Simulation summary

## thortveitite (scandium disilicate), -2% biaxial strain in the (001) plane
rigid-ion Morse (force field) results
atomic volume: 11.4 Å³ per atom
measured: unstrained Sc2Si2O7 (C2/m): volume = 11.47 Å³/atom (diffraction)

## breithauptite (NiSb) in P63/mmc, -2% uniaxial strain along [0001]
LDA results
atomic volume: 16.2 Å³ per atom
measured: unstrained NiSb (P63/mmc): volume = 17.28 Å³/atom (diffraction)

## CdSnSSe in R3m
SevenNet-l3i5 (machine-learned potential) results
atomic volume: 24.3 Å³ per atom

## B2 rhodium aluminide
PBE results
atomic volume: 13.6 Å³ per atom

## L12 TaIr3
vdW-DF2 results
atomic volume: 16.2 Å³ per atom
measured: volume = 14.70 Å³/atom (diffraction)

## Tl2ClBr in P4/mmm
PET-OMAD-S (machine-learned potential) results
atomic volume: 33.5 Å³ per atom

## NiAuAg6In4 in Cm
PBEsol results
atomic volume: 17.7 Å³ per atom

## HfSi3C2Ge2 in Cmm2
r2SCAN results
atomic volume: 16.0 Å³ per atom

## ZrTi3O8 in C222
SevenNet-l3i5 (machine-learned potential) results
atomic volume: 12.5 Å³ per atom

## InLiO in P4/mmm
SevenNet-0 (machine-learned potential) results
atomic volume: 13.9 Å³ per atom

## HfTi3O8 in C222
GFN1-xTB (tight binding) results
atomic volume: 10.7 Å³ per atom

## Mg4SnSiO8 in P2/m
SevenNet-0 (machine-learned potential) results
atomic volume: 10.2 Å³ per atom

## Pb3STe2 in I4/mmm
PBE results
atomic volume: 32.8 Å³ per atom

## BaPd2As2 in C2/m
PBE results
atomic volume: 22.0 Å³ per atom

## beta-sodium disulfide in P63/mmc, +0.5% uniaxial strain along [0001]
PBE results
atomic volume: 22.7 Å³ per atom
measured: unstrained NaS (R-3m): volume = 26.23 Å³/atom (diffraction)

## BiSbSe3 in R3m, +1% biaxial strain in the (0001) plane
rVV10 results
atomic volume: 29.5 Å³ per atom

## Zr4Al2CN in P-3m1, -1.2% biaxial strain in the (0001) plane
PBEsol results
atomic volume: 16.3 Å³ per atom

## Li4SiCO6 in C2
PBE results
atomic volume: 10.6 Å³ per atom

## Cs2In2Br3Cl3 in Fmm2
revTPSS results
atomic volume: 36.3 Å³ per atom

## GeCS4 in I-4
PBEsol results
atomic volume: 19.0 Å³ per atom

## LiMg6CrO8 in P4/mmm
PET-OMat-S+D3(BJ) (machine-learned potential) results
atomic volume: 9.2 Å³ per atom

## Pb2SnTiO6 in R3m
PBEsol results
atomic volume: 13.0 Å³ per atom

## NbPtSi in F-43m, at 16 GPa
LDA results
atomic volume: 16.3 Å³ per atom
measured: NbPtSi (Pnma) at ambient pressure: volume = 15.00 Å³/atom (diffraction)

## Mg2CdHgTe4 in Cm
PET-OMat-S (machine-learned potential) results
atomic volume: 35.5 Å³ per atom